DFT (LDA) predicts that a two-dimensional structure of GST124 (uniaxial strain of +1% parallel to the shortest primitive vector) (remark: doubtful) has a CBM depth below vacuum of 4.62 eV.

DFT-r2SCAN predicts that rhombohedral HfZr4O10 [R-3m] has an a-axis length of 3.594 Å, a unit-cell edge length c of 44.02 Å, a ρ_calc of 7.114 g/cm³, a mean nearest-neighbour (NN) spacing of 2.197 Å, a distance from zirconium to the closest atom in its first coordination shell of 2.202 Å and a longest Zr bond length in the first coordination shell of 2.208 Å.

PET-OMat-S (machine-learned potential) gives zinc-blende gallium arsenide [F-43m] ((001) plane strained biaxially by -2.4%) a wavenumber of the lowest-lying optical phonon at the Brillouin zone centre (negative if imaginary) of 258.6 cm-1.

PW91 gives orthorhombic ZrSnSi2O8 [Immm] ((001) plane strained biaxially by -3%) a calculated direct band gap of 3.148 eV.

DFT-PBE gives Cd3Zn3Se2Te4 [P3m1] (+2% uniaxial strain along [1-100]) a calculated electronic band gap of 0.17 eV.

DFT-PBE gives monoclinic Hf2ZrTiO8 [Pm] ((010) plane strained biaxially by +1.5%) (remark: doubtful) an electron band mass of 3.75 mₑ.

optB88-vdW gives B2 MnPd [Pm-3m] (remark: not the ground state) a mean atomic volume of 15.1 Å3/atom. In experiments on MnPd (Pm-3m), the volume is 15.63 Å³/atom (diffraction).

DFT-PBEsol predicts that trigonal MnWSb2 [P-3m1] (remark: doubtful: it relaxed to a cell whose proportions differ from the given one's by over 8%) has a mean atomic volume of 18.9 Å3/atom.

revPBE+D3(BJ) predicts that beta-tin nitride ((0001) plane strained biaxially by -1%) has an energy difference ΔE with respect to the unstrained lattice of 2.021 meV atom⁻¹ and a half-trace of the in-plane stress tensor (compression negative) of -1.998 GPa.

DFT-PBE gives rhombohedral TiMoGe [R3m] a resistivity–mean free path product in the basal plane of 10.11 10⁻¹⁶ Ω m² and a ρλ product along [001] of 10.58 10⁻¹⁶ Ω m².

MS2 predicts that tetragonal Ca2CrMoO8 [I-4m2] (remark: doubtful: it includes the strain energy of another functional's geometry) has an enthalpy of formation of -2.43 eV per atom.

SCAN predicts that monoclinic NiSbTe4 [P2/m] ((010) in-plane biaxial strain of +1.6%, no out-of-plane cell relaxation) has a calculated electronic band gap of 0.00 eV.

PET-OMAD-S (machine-learned potential) predicts that rhombohedral perovskite potassium niobate (-1.6% [11-20] uniaxial strain) (remark: without LO-TO splitting) has a highest-frequency Γ mode without LO–TO splitting of 577 cm-1. In experiments on unstrained KNbO3 (R3m), the highest zone-centre phonon is 600 cm⁻¹ (A1(TO) frequency).

EAM (force field) predicts that orthorhombic AlCu [Pmmn] ((010) plane strained biaxially by +3.6%) (remark: doubtful: it relaxed to a cell whose proportions differ from the given one's by over 8%) has a mean atomic volume of 14.7 Å3/atom. Measurements on unstrained AlCu (C2/m) find a volume of 14.03 Å³/atom (diffraction).

r2SCAN+rVV10 gives PtTe2 [P-3m1] (+2% uniaxial strain along [0001]) a calculated electronic band gap of 0.00 eV. Measurements on PtTe2 (1T monolayer, P-3m1) find a band gap of 0.51 eV (monolayer, film, scanning tunneling spectroscopy).

DFT-HSE06 gives AlBN2 [P-3m1] a calculated direct band gap of 3.452 eV.